DFT results

DFT-PBEsol gives a neutral Zr vacancy in tetragonal zirconium oxide (space group P42/nmc, tetragonal) (Zr-rich limit, 24-atom supercell) a ΔEf of 16.67 eV.
r2SCAN+rVV10 predicts that a sheet of r-BN (space group R3m) (4 layers) has an electron effective mass of 0.47 m₀.
DFT-PBEsol gives a neutral Si-on-W antisite (site 2 of 2) in WSiC2 (space group P3m1) (under -0.5% of biaxial strain in the (0001) plane (on the ordered crystal's own axes), 32-atom cell) an average outward displacement of the defect's nearest neighbors of -0.140 angstrom and a largest displacement of a host atom of 0.325 angstrom.
DFT-PBE predicts that orthorhombic InAl2PAs2(100) surface (space group Imm2, orthorhombic) (film thickness 6.1 Å) has a calculated minimum vertical band gap of 0.715 eV.
DFT-PBE gives PbFCl-type yttrium oxide chloride(100) surface (film thickness 9.8 Å) an EA of 1.75 eV.
DFT (LDA) predicts that tetragonal niobium monoarsenide(110) surface (space group I41md, tetragonal) (film thickness 7.3 Å) has a WF of 4.33 eV.
MACE-MPA-0 (machine-learned potential) gives rhombohedral germanium(II) sulfide (space group R3m, rhombohedral) a mean atomic volume of 21.0 Å^3/atom. When GeS (Pnma) is measured, the volume is 20.48 Å³/atom (diffraction).
DFT-PBEsol gives orthorhombic CoNiSi2(010) surface (space group Pmn21, orthorhombic) (film thickness 10.4 Å) a near-Fermi-level density of states (DOS, window half-width ≈ 0.2 eV) of 0.715 states/eV per atom.
DFT-PBEsol gives tetragonal TiZrN2(110) surface (space group P4/mmm, tetragonal) (film thickness 8.8 Å) a near-Fermi-level density of states (DOS, window half-width ≈ 0.2 eV) of 0.437 states/eV per atom.
MACE-MPA-0 (machine-learned potential) predicts that orthorhombic ZnInAlO4 (space group Imma, orthorhombic) has a formation enthalpy of -2.15 eV per atom.
RPBE predicts that orthorhombic WVO4(100) surface (space group Cmmm, orthorhombic) (film thickness 13.3 Å) (remark: doubtful: it includes the strain energy of another functional's geometry) has a surface energy σ of 0.67 J/m².
RPBE+D3 gives the (111) facet of diamond (carbon) (H-passivated thin film, t = 10.3 Å) a calculated minimum vertical band gap of 2.620 eV. Experimentally, bulk C (diamond, Fd-3m) has a smallest direct gap of 7.3 eV (298 K).
PW91 gives cubic lanthanum hexaboride(111) surface (space group Pm-3m, cubic) (film thickness 7.2 Å) (remark: doubtful) a near-Fermi-level density of states (DOS, window half-width ≈ 0.2 eV) of 0.105 states/eV per atom.
DFT-PBE gives B2 TiFe a mean atomic volume of 12.9 Å^3/atom. Experimentally, TiFe (Pm-3m) has a volume of 13.18 Å³/atom (diffraction).
DFT-r2SCAN gives a sheet of rhombohedral Zr2N2ClBr (space group R3m, rhombohedral) (layer count 2) (remark: doubtful) an EA of 5.05 eV.
DFT (LDA) gives fcc titanium(111) surface (film thickness 4.7 Å) a near-Fermi-level density of states (DOS, window half-width ≈ 0.2 eV) of 2.138 states/eV per atom.